AgGaSiO4 (I212121), at 3 GPa / PBEsol / volume: 11.9 Å³ per atom
Cs2PbSnBr6 (P4/m), at 4 GPa / SevenNet-l3i5 (machine-learned potential) / volume: 35.2 Å³ per atom
diamond cubic Si (Fd-3m) / PBE / volume: 20.4 Å³ per atom [lab value: volume = 20.02 Å³/atom (300 K, diffraction)]
Pb2TeO5 (C2/m) / PBEsol / volume: 17.2 Å³ per atom [lab value: Pb2TeO5 (Cc): volume = 14.62 Å³/atom (diffraction)]
Fe (I4/mmm), +2.4% uniaxial strain along [001] / EAM (force field) / volume: 11.8 Å³ per atom [lab value: unstrained Fe (Im-3m): volume = 11.64 Å³/atom (10 K, diffraction)]
GeSb2Se2Te2 (I-4m2) / r²SCAN / volume: 28.5 Å³ per atom
NbWCr2N2 (P4/nmm), P4/nmm-ordered, unlike-pair fraction 50% / PBEsol / volume: 10.7 Å³ per atom
Bi2OTeCl2 (P-4m2) / PBEsol / volume: 24.5 Å³ per atom